DFT results

## AlGa2In2Sb5 (No. 44), under biaxial strain of +1.5% in the (001) plane
DFT-PBE results
remark: doubtful
energy relative to the unstrained cell: 2.749 meV/atom

## GeNi2Si (No. 26), -3.6% uniaxial deformation along [100], cell otherwise fixed
RPBE results
density of states at the Fermi level: 0.302 states/eV per atom

## Li4Na2HgPb (P4/mmm)
PET-OMAD-S (machine-learned potential) results
shear modulus (Hill average): 9.91 GPa
Young's modulus (Hill average): 25.72 GPa
elastic constant C11: 45.22 GPa
elastic constant C12: 2.10 GPa
elastic constant C13: 15.42 GPa
elastic constant C33: 33.85 GPa

## KLiSnN2 (P-4m2), +1% biaxial strain in the (100) plane
DFT (r2SCAN) results
hole mass (harmonic mean over directions): 1.772 m_e
energy relative to the unstrained cell: 1.034 meV/atom
mean in-plane stress, positive in tension: 1.242 GPa

## Rh5B4 (P63/mmc)
DFT-PBEsol results
volume: 11 Å³/atom
experiment: volume = 10.72 Å³/atom (diffraction)

## C5NbTa4 (No. 166)
PW91 results
density of states within about 0.2 eV of the Fermi level: 0.354 states/eV per atom

## As3In4P (No. 25), +2.4% (001) biaxial strain, out-of-plane dimension fixed
DFT-PBEsol results
mean distance to the nearest neighbour: 2.637 Å
shortest distance from As to its first shell of neighbours: 2.670 Å
longest distance from As to its first shell of neighbours: 2.688 Å

## Cl2La2P2Sr (No. 9), under biaxial strain of -0.5% in the (001) plane
PET-MAD-S 1.6 (machine-learned potential) results
volume: 27 Å³/atom

## InGaAl2O6 (R3)
DFT-PBE results
calculated band gap: 3.1 eV

## Li2TaNbO6 (R-3), at 4 GPa
LDA (VWN) results
calculated band gap: 2.8 eV

## MoNb2S8W (No. 187)
rev-vdW-DF2 results
remark: doubtful
density of states within about 0.4 eV of the Fermi level: 0.361 states/eV per atom

## Br2Li4Se2Sr (No. 123), +1.5% [110] uniaxial strain
DFT-PBE results
lattice constant a: 4.583 Å
lattice constant c: 11.27 Å
density: 3.040 g/cm³
mean distance to the nearest neighbour: 2.649 Å
shortest distance from Br to its first shell of neighbours: 2.878 Å
longest distance from Br to its first shell of neighbours: 3.269 Å

## Al9Co2Eu (No. 191), pressure: 10 GPa
DFT-PBE results
change in volume: -9.111 %

## In2GaAlSb4 (Fmm2), +0.75% biaxial strain in the (001) plane
DFT-PBE results
energy relative to the unstrained cell: 0.609 meV/atom
mean in-plane stress, positive in tension: 0.441 GPa

## Ge3SiSn (No. 160)
PET-MAD-S 1.6 (machine-learned potential) results
volume: 25 Å³/atom

## Al2MgS4, sheet
PBE+D3 results
electron affinity: 3.2 eV